Computed values

Q: What does HISS give for the Co₂GeSn(001) surface (No. 14) (slab thickness = 5.4 Å)?
A: The total magnetic moment per atom is 0.9 μB per atom.

Q: What does DFT (LDA) give for a neutral Ga interstitial in In7GaTe8 (C2) (32-atom cell, from the pure elements) (remark: doubtful: it includes the strain energy of another functional's geometry)?
A: The formation energy is 1.2 eV.

Task: estimate the DFT-r2SCAN result for the point defect Al_{Si} in Hf₄N₂Si (No. 63) (1 out of 4).
Answer: density of electronic states g(E) within roughly 0.4 eV on either side of the Fermi level 0.367 states/eV per atom

Task: estimate the DFT-r2SCAN result for orthorhombic Ba₂O₄Si (No. 62).
Answer: unit-cell parameter a 7.521 angstrom, b lattice parameter 5.802 angstrom and lattice parameter c 10.26 angstrom
Measurements on Ba2O4Si (Pnma) find a = 7.513, b = 5.772, c = 10.225 Å (diffraction, on the paper's own axes).

Task: estimate the DFT-HSE06 result for the point defect Cd_{In} (site 3 of 3) in As₄In₆NP (No. 5) (1 out of 24) (remark: doubtful: it includes the strain energy of another functional's geometry).
Answer: substitution energy 1.1 eV

Task: estimate the r2SCAN+rVV10 result for the neutral point defect V_{Cu} in Ca₂Cu₂Mg (No. 164) (supercell of 30 atoms).
Answer: density of electronic states g(E) within roughly 0.4 eV on either side of the Fermi level 0.619 states/eV per atom

Task: estimate the DFT-HSE06 result for the point defect In_{Cd} (site 4 of 4) in CdO₂Zn (No. 8) (1 out of 8).
Answer: theoretical largest energy gap near the Fermi level 1.116 eV and theoretical ε(lowest unoccupied) − ε(highest occupied) 0.000 eV

Q: What does rSCAN give for ClCuI₂ (No. 11)?
A: The theoretical E_gap is 0.7 eV.

Q: What does DFT-HSE06 give for the point defect H_{O} (site 2 of 4) in O₇Si₂TiY (No. 5) (x_H = 14.3%)?
A: The theoretical largest energy gap near the Fermi level is 3.702 eV, the theoretical ε(lowest unoccupied) − ε(highest occupied) is 2.292 eV, the net spin magnetisation per cell is 2 μB and the largest atomic spin magnetic moment is 1.376 μB.

Task: estimate the DFT-PBEsol result for the FrRb₂TaTe₄(100) surface (No. 121) (slab thickness = 8.7 Å).
Answer: VBM depth below vacuum 4.8 eV

Q: What does DFT-PBEsol give for the point defect Zr_{Cu} in CuInTe₂ (No. 122) (1 out of 8) (remark: doubtful: the moment doesn't fit the electron count, so bands are partly filled on this k-mesh)?
A: The net spin magnetisation per cell is 1.5 μB and the largest atomic spin magnetic moment is 0.602 μB.

Q: What does BEEF-vdW give for a neutral La-on-Rh antisite in LaRh2Zn3 (P6/mmm) (36-atom cell, from the pure elements) (remark: doubtful: it includes the strain energy of another functional's geometry)?
A: The formation energy is 3.0 eV.

Task: estimate the DFT-PBEsol result for BaCu₂P₄ (No. 70).
Answer: E_f -0.5 eV per atom

Q: What does DFT-r2SCAN give for the neutral point defect Co_{Fe} in CoFeHfSi₂ (No. 119) (supercell of 25 atoms)?
A: The density of electronic states g(E) within roughly 0.4 eV on either side of the Fermi level is 0.442 states/eV per atom.

Task: estimate the BEEF-vdW result for the Bi₂Pd₄Sr(100) surface (No. 136) (slab thickness = 12.3 Å).
Answer: electron work function 3.6 eV

Q: What does HSEsol give for the Al₅BaPd₂(100) surface (No. 71) (slab thickness = 10.4 Å)?
A: The theoretical E_gap is 0.0 eV.

Task: estimate the DFT-HSE06 result for the (100) surface of Co2AgCu (I4/mmm) (3.6 Å film) (remark: doubtful: it includes the strain energy of another functional's geometry).
Answer: γ_surf 1.3 J/m²

Task: estimate the r2SCAN+D3(BJ) result for a neutral Y interstitial in YHBrI (R3m) (28-atom cell).
Answer: net spin magnetisation per cell 3.001 μB

Q: What does DFT-HSE06 give for the point defect Al_{Ga} (site 6 of 8) in AsGa₈P₇ (No. 156) (1 out of 24) (remark: doubtful: it includes the strain energy of another functional's geometry)?
A: The substitution energy is -0.4 eV.

Task: estimate the SCAN+rVV10 result for galena (PbS) (No. 225).
Answer: volume per atom 26 Å³/atom
As measured, it has a volume of 25.91 Å³/atom (150 K, diffraction).

Q: What does DFT-r2SCAN give for the Fe₄Mo(110) surface (No. 87) (slab thickness = 13.5 Å) (remark: doubtful)?
A: The total magnetic moment per atom is 1.9 μB per atom.

Task: estimate the BEEF-vdW result for the point defect Li_{Pd} (next to 2 Cu, 3 In and 7 Pd) in CuInPd₄ (No. 12) (1 out of 24).
Answer: density of electronic states g(E) within roughly 0.4 eV on either side of the Fermi level 0.453 states/eV per atom

Task: estimate the DFT-PBEsol result for the point defect Sb_{Cd} in AgCdCuS₄Si (No. 82) (1 out of 4).
Answer: theoretical ε(lowest unoccupied) − ε(highest occupied) 0.000 eV

Task: estimate the DFT-PBEsol result for Cd₃Hg₂S₄Se (No. 44).
Answer: energy of mixing ΔE_mix (reference states: Cd₃Hg₂Se₅ and Cd₃Hg₂S₅, both in space group Imm2) 8.082 meV atom⁻¹